According to PBE+D2, a nanosheet of CuO (remark: doubtful: the average over energy may be far from the value at the Fermi level itself, and can even change the other way) has a near-Fermi-level density of states (DOS, window half-width ≈ 0.4 eV) of 0.442 states/eV per atom.
According to DFT (LDA), the (010) surface of VMnB2 (Amm2) (4.5 Å film) (remark: doubtful) has a net magnetic moment μ of 0.41 μ_B/atom.
According to PET-OMAD-S (machine-learned potential), the (101) Na2Au surface (I4/mcm, tetragonal) (6.5 Å slab) has an E_surf of 0.40 J m⁻².
According to PBE+D3(BJ), a nanosheet of alpha-GaGeTe (2-layer stack) has a mean NN distance of 2.521 Å, a thickness between the outermost atoms of 19.80 Å and an avg. interlayer spacing of 11.54 Å.
At the DFT-PBEsol level, a neutral silicon vacancy (site 1 of 2) in PtPdSi2 (P21/m, monoclinic) (supercell of 32 atoms) shows an average outward movement of the atoms coordinating the defect site of -0.009 Å and a largest host-atom relaxation distance of 0.150 Å.
According to PET-MAD-S 1.6 (machine-learned potential), Mg substituting for Zn in Ag3Zn2 (R-3m) (1 in 14) has a substitutional energy of -0.32 eV.
At the DFT (LDA) level, the (001) rock-salt TiN surface (10.4 Å slab) shows an E_surf of 1.69 J m⁻².
At the PBE0 level, Zn3CdSe4 (P-43m) shows a computed band gap Eg of 2.45 eV. Experiment gives Zn3CdSe4 (alloy, F-43m) a band gap of 2.46 eV (film, 15 K, photoluminescence).